Calculated properties

When Na2CO3 in C2/m (-2.4% biaxial strain in the (001) plane) is calculated with GGA-PBE, the lattice parameter a is 8.744 angstrom, the length of lattice vector b is 5.211 angstrom, the c lattice constant is 6.303 angstrom, the mass per unit volume is 2.506 g/cm3, the average nearest-neighbor distance is 1.674 angstrom and the shortest Na–neighbor distance in the first coordination shell is 2.289 angstrom. As measured, Na2CO3 (C2/m) has a = 8.92, b = 5.245, c = 6.05 Å (single crystal, 295 K, single-crystal X-ray diffraction, on the paper's own axes). As measured, unstrained Na2CO3 (C2/m) has a density of 2510 kg/m³, or 2.51 g/cm³ (323 to 373 K). When GaAlO3 in #146 (+3% biaxial strain in the (0001) plane, other dimensions held) is calculated with GGA-PBEsol, the m_e* is 0.30 m₀. When MgS in F-43m (+1.5% uniaxial strain along [111], other dimensions held) is calculated with HSE06@PBE, the calculated band-gap energy is 4.35 eV. We ran GGA-PBEsol on Y3GaO6 in Cmc21 (+1% uniaxial strain along [001], other dimensions held) and found that its strain energy is 1.086 meV per atom and its σ (uniaxial, tension positive) is 3.012 GPa. When PF5 in #194 (+6.75% shear strain between [1-100] and [0001]) is calculated with SevenNet-l3i5+D3(BJ) (machine-learned potential), the strain energy is 0.495 meV per atom and the shear stress τ is 0.165 GPa. When Fe2Pt3Co3 in #99 (+2.4% biaxial strain in the (001) plane) is calculated with LDA, the magnetization M is 1.42 μB/atom. We ran GGA-PBE on K4SbTaO6 in P3 (-4.5% uniaxial strain along [0001], other dimensions held) (remark: without LO-TO splitting) and found that its highest-frequency Γ mode without LO–TO splitting is 766 1/cm. When Zr3SiO8 in #10 is calculated with r²SCAN, the ⟨d⟩ from the Zr site to its 6 NNs is 2.093 angstrom.